Simulation summary

Ca2GeSiN4 [I-4]; r²SCAN+D3(BJ); energy of formation -1.2 eV per atom
Hg2Cd2SSeTe2 [Cmm2]; PBEsol+D3(BJ) (remark: doubtful: it includes the strain energy of another functional's geometry); energy of mixing from Cd4SSeTe2 and Hg4SSeTe2 in the P-42m structure 3.037 meV/atom
SnHf2S3Se3 [R3]; TPSS; calculated band gap 0.4 eV
Li2O [Fm-3m], +1.6% biaxial strain in the (110) plane; r²SCAN+D3(BJ)-ATM; volume 8 Å³ per atom [measured: unstrained Li2O (Fm-3m): volume 8.26 Å³/atom (diffraction)]
Mg3S2Se [Immm]; DFT (LDA); energy of formation -1.5 eV per atom
rocksalt yttrium mononitride, +1% biaxial strain in the (001) plane; HISS; lowest optical phonon at the zone centre (negative if imaginary) 211.0 cm⁻¹
RhPd3 [Pm-3m]; rev-vdW-DF2; calculated band gap 0.0 eV
AgTeO [P1], -2% biaxial strain in the (001) plane; DFT (PBEsol); lowest optical phonon at the zone centre (negative if imaginary) 30.99 cm⁻¹
Al5MoTi2 [Pmmm]; DFT (PBEsol); lowest optical phonon at the zone centre (negative if imaginary) 154.7 cm⁻¹
IrTi [Cmcm]; DFT (PBEsol); energy of formation -0.9 eV per atom
HfBaP2 [R-3m]; DFT (r2SCAN); density 6.405 g/cm³; mean distance to the nearest neighbour 2.805 Å; lattice constant a 3.959 Å; lattice constant c 21.64 Å; mean distance from the P site to its 3 nearest neighbours 2.681 Å
WSTe [P-6m2]; HISS (remark: doubtful); calculated band gap 0.2 eV
PtSnTiSe6 [P3m1], +2.4% biaxial strain in the (0001) plane; r²SCAN+D3(BJ); volume 24 Å³ per atom
Ag2CdHfS2Te2 [Fmm2]; rev-vdW-DF2; calculated smallest direct gap 0.784 eV
MgRh2 [Fd-3m]; DFT (PBEsol) (remark: without LO-TO splitting); top optical phonon 340 cm⁻¹
Mg3HgTe4 [P-43m], at 8 GPa; PBEsol+D3 (remark: without LO-TO splitting); top optical phonon 336 cm⁻¹
Ni2Cr [P63/mmc]; DFT (PBEsol); density of states within about 0.2 eV of the Fermi level 1.630 states/eV per atom
BeCu2SiS4 [I-42m], +1% biaxial strain in the (100) plane; r²SCAN+D4; static permittivity 9
LiYOS [P4/nmm]; DFT (r2SCAN); volume 16 Å³ per atom
AlIn5P2As4 [R3]; DFT (r2SCAN); energy of formation -0.4 eV per atom
WNb2Si6 [C222]; DFT (PBEsol); elastic Debye temperature 639.0 K
MgCa2Se3 [Immm]; LAK; hole mass (harmonic mean over directions) 0.501 m_e; median energy of the optical transitions 6.543 eV
AlScCu2O4 [R-3m], 2 + 2 superlattice; WC (remark: doubtful: it includes the strain energy of another functional's geometry); energy of formation -2.2 eV per atom
AgTi2 [I4/mmm], +2% uniaxial strain along [100]; EAM (force field); lowest optical phonon at the zone centre (negative if imaginary) 114.2 cm⁻¹